Calculated properties

formula, space group, case, method, remark, result, measured
tetragonal BaFe2As2, I4/mmm, "(101) surface, 7.6 Å film", r2SCAN, doubtful, work function 3.18 eV, "BaFe2As2 (122-type iron arsenide, I4/mmm): work function = 1.8 eV ((001) face, photoemission spectroscopy)"
cubic RbBH4, F-43m, "(001) surface, 17.4 Å film", PET-OMAD-S+D3(BJ) (machine-learned potential), -, E_surf 0.23 J m-2, -
Zn3P2, Ia-3, -, rSCAN, doubtful: it includes the strain energy of another functional's geometry, ΔE_f -0.24 eV atom⁻¹, "Zn3P2 (tetragonal, P42/nmc): formation enthalpy = -39.5 kcal/mol (298 K, from red phosphorus)"
Ge3Sb2Se3Te3, Cm, -, SCAN, -, m_e* 0.18 m0, -
Ti2SiGe, P-6m2, "(010) surface, 5.2 Å thin film", revPBE, doubtful: it includes the strain energy of another functional's geometry, E_surf 1.52 J m-2, -
SnSSe, P3m1, "sheet, 1 layer thick", LDA, -, energy of cleavage 0.19 J m-2, -
ZrO2, P42/nmc, "(100) surface, 5.4 Å thin film", r2SCAN, -, calculated electronic band gap 3.10 eV, "bulk ZrO2 (tetragonal, P42/nmc): band gap = 5.8 eV"
Ga4TeSe2S, P3m1, "Bi_Te, 1/4 substitution", PBE+D3(BJ), "doubtful: the moment doesn't fit the electron count, so bands are partly filled on this k-mesh", total magnetic moment per cell 0.555 Bohr magnetons; highest spin magnetic moment among all atomic sites 0.101 Bohr magnetons, -
4H-SnS2, P63mc, -, PBE+D3(BJ), -, mean atomic volume 22.6 Å3/atom, -
hexagonal Gd2O3, -, "(0001) surface, 11.7 Å thin film", HSE06+D3(BJ), -, electron affinity 1.74 eV, Gd2O3 (Ia-3): electron affinity = 2.5 eV
CuGaAl, F-43m, -, PBE+D4, -, DOS within ~0.2 eV of E_F 0.282 states/eV per atom; average electron speed at the Fermi level 11.89 10⁵ m/s, -
CoNiSi2, P21, "(100) surface, 13.2 Å thin film", LDA, -, DOS within ~0.2 eV of E_F 0.336 states/eV per atom, -
In3GaAs4, P-43m, "Si_Ga, 1/4 substitution", PBE, -, calculated E_LUMO − E_HOMO 0.000 eV, -
C54 TiSi2, Fddd, "(001) surface, 8.5 Å thin film", PBEsol, -, E_surf 2.16 J m-2, -
Nb3B2, P4/mbm, "O_B, 1/12 substitution", LDA, -, DOS within ~0.4 eV of E_F 0.333 states/eV per atom, -
K3SO2, P3, -, rSCAN, doubtful: it includes the strain energy of another functional's geometry, "energy of mixing ΔE_mix (reference states: KS and KO, both in space group P-62m) -26.29 meV per atom", -
SnGeTe2, R3m, -, PBEsol, -, a 4.296 Å; unit-cell parameter c 43.03 Å, -
La2MnCoSi2, P-4m2, -, PBEsol, -, mean atomic volume 19.3 Å3/atom, -
SrMgHf2O6, I-42m, -, PBEsol, -, ΔE_f -3.27 eV atom⁻¹, -
InGa2Al2P5, Imm2, "(100) surface, 7.8 Å thin film", SCAN, doubtful: it includes the strain energy of another functional's geometry, E_surf 0.91 J m-2, -
HfTiSi2, Pmn21, "(100) surface, 3.7 Å thin film", PW91, doubtful: it includes the strain energy of another functional's geometry, E_surf 1.88 J m-2, -
Sn2GeGa5, P3m1, "As_Ga (next to 7 Ga), As doping level: 20%", PBEsol, -, DOS within ~0.4 eV of E_F 0.364 states/eV per atom, -
beta-Y2Si2O7, C2/m, "(110) surface, 16.1 Å thin film", HSE06@PBE, -, ionization potential 7.67 eV, -
Ga5AlSb6, P3m1, "neutral V_Ga (site 1 of 5), supercell of 36 atoms", LDA, doubtful, total magnetic moment per cell 1 Bohr magnetons, -
Al6P3Sb2As, C2, "(100) surface, 12.3 Å film", HSE06@PBE, -, ionization potential 5.60 eV, -
InTe, C2/m, -, PBEsol, -, shortest interatomic contact 2.823 Å, -
MnFeNi2, I-4m2, -, PET-OMat-S (machine-learned potential), -, mean atomic volume 11.1 Å3/atom, -
In2AlPSb2, P3m1, "(11-20) surface, 6.5 Å thin film", LDA, -, electron affinity 4.75 eV, -
ZrSe2, P21/c, "(100) surface, 19.2 Å thin film", HSE06, -, ionization potential 5.97 eV, "ZrSe2 (P-3m1): ionisation energy = 6.12 eV (single crystal, (001) face, photoemission)"
SrCaSbI, P4/mmm, -, PBE+D3(BJ), doubtful: it includes the strain energy of another functional's geometry, ΔE_f -1.35 eV atom⁻¹, -
Cd2HgSTe2, Imm2, "(010) surface, 4.5 Å thin film", LDA, -, electron affinity 4.36 eV, -
VW, Cmmm, -, PBEsol, doubtful, DOS within ~0.4 eV of E_F 0.831 states/eV per atom, -